First-principles data

When MnV₅B₈ [C2] is calculated with r²SCAN, the N(E) within ~0.4 eV of E_F is 0.355 states/eV per atom, the spin polarization around the Fermi energy is 2.61 % and the max. atomic spin moment m_s is 2.297 μ_B.
We ran HSE06 on a sheet of YI3 and found that its computed min. direct gap is 2.910 eV and its orientationally averaged effective hole mass (harmonic average) is 0.642 m_e.
When HfFePb2O6 [Fm-3m] is calculated with r²SCAN, the magnetic moment is 0.4 Bohr magnetons per atom.
When Zr₄Hg [C2/m] is calculated with PBEsol, the cell volume per atom is 22 A^3/atom.
We ran SevenNet-l3i5 (machine-learned potential) on Al2CsAgO4 [P-6m2] (remark: without LO-TO splitting) and found that its top zone-centre optical mode is 642 cm-1.
We ran PET-OMat-S (machine-learned potential) on Ca₃AsClBr₂ [P4/mmm] and found that its cell volume per atom is 29 A^3/atom.
When AlSb2Se [P-1] is calculated with PBEsol, the cell volume per atom is 27 A^3/atom.
When C8H22N2O20 (P-1) is measured, the optical gap is 4.01 eV. We ran HSE06+D3(BJ) on C₈H₂₂N₂O₂₀ [P-1] and found that its computed bandgap energy is 4.9 eV.
We ran PBEsol on U₂N₂Te [P-3m1] (remark: doubtful) and found that its max. atomic spin moment m_s is 1.400 μ_B.
When ZrNbSe₄ [P2/m] (ε_[001] = +3%, uniaxial) is calculated with v2-sregTM, the N(E) within ~0.2 eV of E_F is 0.471 states/eV per atom.
We ran PBEsol on GaAl₂PAs₂ [Imm2] and found that its computed bandgap energy is 1.3 eV.
When Cs2SrF4 [I4/mmm] is calculated with PBEsol, the elastic stiffness coefficient c33 is 61.84 GPa, the elastic stiffness coefficient c44 is 9.64 GPa, the ν_VRH is 0.315, the longitudinal sound velocity v_l (polycrystalline) is 3.465 km/s, the polycrystalline transverse sound velocity is 1.802 km/s and the Debye temperature from elastic constants is 209.9 K.
When FeAlSn [I4mm] is calculated with PBEsol (remark: without LO-TO splitting), the top zone-centre optical mode is 361 cm-1.
We ran HSE06 on C₆H₈Cl₂N₂Ni [P2/c] and found that its electron band mass is 2.06 m_e.
We ran MACE-MPA-0 (machine-learned potential) on Sr₂LuNbO₆ [C2/m] and found that its lowest zone-center optical phonon frequency (negative if imaginary) is 66.33 cm-1.
We ran PBEsol on CuFeCl₃I [P1] (remark: not the ground state) and found that its enthalpy of formation is -0.6 eV/atom.
We ran PBEsol on La₅ScSb₆ [C2/m] and found that its cell volume per atom is 32 A^3/atom.
We ran rev-vdW-DF2 on SnTaVS₆ [P-31m] (remark: not the ground state) and found that its enthalpy of formation is -0.8 eV/atom.
We ran r²SCAN on HfNiCuAl [P-3m1] and found that its N(E) within ~0.2 eV of E_F is 0.423 states/eV per atom.
When AgSnTlS₃ [Cmcm] is calculated with WC, the computed min. direct gap is 0.431 eV.
We ran MS1 on KYHfTiO6 [F-43m] and found that its orientationally averaged effective hole mass (harmonic average) is 1.214 m_e.
When ordered CdS₀.₇₅Se₀.₂₅ [Pm] (shear strain of +3% between the [100] and [001] directions) is calculated with HSE06, the computed bandgap energy is 1.9 eV.
When Cd4Hg3S6Se [R3m] is calculated with r²SCAN, the cell volume per atom is 26 A^3/atom.
When La₃RhPd₂Ga₃ [P-62m] is calculated with HSE06, the computed bandgap energy is 0.0 eV.
We ran r²SCAN on Ag₂HfSeO₆ [R3] and found that its onset energy of strong light absorption (abs. coeff. 10/μm) is 2.279 eV, its reflectivity at 589 nm is 18.56 %, its n at 589 nm is 2.464, its 589 nm extinction coefficient is 0.321, its n at 193 nm is 2.209 and its 193 nm extinction coefficient is 0.772.
When Pb2Bi2S5 [P-3m1] (P-3m1 order with 29% unlike pairs) is calculated with SOGGA, the computed bandgap energy is 0.6 eV.
When Mo₂CoPt₂CuAl₂ [P-4m2] (with the lattice vectors of Ti₂CoPt₂CuAl₂) is calculated with r²SCAN, the ⟨d_NN⟩ is 2.637 Å and the average nearest-neighbor distance at the 8-coordinate Mo site is 2.638 Å.
We ran N12 on Rb₂I₃BrF₂ [I4mm] and found that its orientationally averaged effective hole mass (harmonic average) is 1.372 m_e, its elastic stiffness coefficient c11 is 12.19 GPa, its elastic stiffness coefficient c12 is 10.30 GPa, its elastic stiffness coefficient c13 is 4.43 GPa and its elastic stiffness coefficient c33 is 42.64 GPa.
When HfSiC₂ [R3m] (under uniaxial strain of +2.25% in the [0001] direction, other dimensions fixed) is calculated with PBEsol, the onset energy of strong light absorption (abs. coeff. 10/μm) is 1.649 eV, the reflectivity at 589 nm is 37.40 %, the n at 589 nm is 3.808, the 589 nm extinction coefficient is 1.102, the n at 193 nm is 2.188 and the 193 nm extinction coefficient is 2.087.
We ran EAM (force field) on AuAg [Pm-3m] and found that its ΔE relative to I41/amd is 59.65 meV atom⁻¹.
In experiments on unstrained Cs2TeBr6 (Fm-3m), the volume is 35.71 Å³/atom (diffraction). We ran PET-MAD-S 1.6 (machine-learned potential) on vacancy-ordered double perovskite cesium tellurium bromide (ε_[001] = +0.75%, uniaxial) and found that its cell volume per atom is 38 A^3/atom.
When WRhCoCu [F-43m] is calculated with LDA, the enthalpy of formation is 0.1 eV/atom.